Crystal, Space group, System, Method, Remark, Result, experiment
TbNiGe, Pnma, "(100) slab, slab: large", RPBE, -, RPBE adsorption energy of CO -1.20 eV, -
HfIrGe, Pnma, (210) slab, r²SCAN, -, γ_surf 1.75 J/m², -
perovskite DyVO₃, -, -, r²SCAN, 4f moments left out; the magnetic order is undecided, maximum local magnetic moment 1.50 Bohr magnetons; μ0M 0.42 T; energy of the lowest non-ferromagnetic order relative to the ferromagnetic state 1 meV per magnetic atom, "ordered moment = 7.8 μB (single crystal, for Dy, 6 K, single-crystal neutron diffraction)"
ZnAs, Pbca, -, HSE, -, calculated band gap 0.91 eV, band gap = 0.9 eV (diffuse reflectance)
Au2O, Pn-3m, no spin, HSE, -, calculated band gap 1.10 eV, -
Ti₃O₅ (trititanium pentoxide), C2/m, -, r2SCAN+U, -, mean atomic volume 11.2 Å^3/atom, volume = 10.93 Å³/atom (diffraction)
Cd2TeS, Pna21, -, r2SCAN+rVV10, -, formation enthalpy -0.64 eV atom⁻¹, -
PbP7, P21/c, -, a fit to the RPA's screening (on r2SCAN's bands), -, inverse screening radius 1.22 Å⁻¹, -
Rb3NbTe2Se2, Pnma, (120) surface, r2SCAN+rVV10, perhaps lowered by a distortion, γ_surf 0.29 J/m², -
AgBiS₂ (silver bismuth sulfide), Pnma, (015) slab, r2SCAN+rVV10, -, γ_surf 0.46 J/m², -
Y₁₅WPt₁₆P₁₆, Fmm2, no spin, r²SCAN, -, mean atomic volume 18.7 Å^3/atom, -
Cu₇V₆O₁₉, P1̄, -, r2SCAN+U, -, mean atomic volume 10.7 Å^3/atom, -
CuNbO₃F, P1̄, (010) slab, r2SCAN+rVV10, -, electron affinity χ from a semilocal functional 5.62 eV; ionisation potential from a semi-local functional 7.35 eV, -
RbNaCdO₂, C2/c, -, r2SCAN+rVV10, -, elongation of the equilibrium crystal shape 1.09; equilibrium crystal shape (ECS) flatness 1.06; percentage area of the main crystallographic form in the equilibrium habit 33 %; Wulff-shape surface energy Σγ_hkl A_hkl/ΣA_hkl 0.61 J/m²; formation energy of a 5 nm nanoparticle -1.261 eV atom⁻¹; sphericity of the Wulff shape 0.93, -
Sc₄C₂S, Cmcm, -, r2SCAN+rVV10, -, volumetric mass density 3.63 g/cm^3; energy above the convex hull of competing phases 45 meV/atom; cohesive energy 6.17 eV atom⁻¹; density of states at the Fermi energy 0.35 per eV per atom, -
A15 Nb₃Ir, -, (211) slab, r²SCAN, -, work function φ 4.00 eV, -
ErFe₂Si₂, I4/mmm, (103) slab, r²SCAN, -, γ_surf 1.68 J/m², -
CuGa₇Si₈O₂₈, P1, (101̄) slab, r²SCAN, may be polar, γ_surf 1.10 J/m², -
Nb₆GeSb, Pm3̄, (211) slab, r²SCAN, -, work function φ 3.77 eV, -
Sc₂SCl₂, R3̄m, -, r²SCAN, -, elongation of the equilibrium crystal shape 1; percentage area of the main crystallographic form in the equilibrium habit 92 %, -
Mn₈Si₂B₃, Pmmn, (011) slab, r²SCAN, -, γ_surf 2.35 J/m², -
Ta3Sn, Pm-3n, (221) surface, r2SCAN+rVV10, -, work function φ 4.13 eV, -
BiNiO₄, I4₁md, -, HSE, -, calculated band gap 1.50 eV, -
Na₂BaGeO₄, I4̄2m, (101) slab, r²SCAN, may be polar, γ_surf 1.60 J/m², -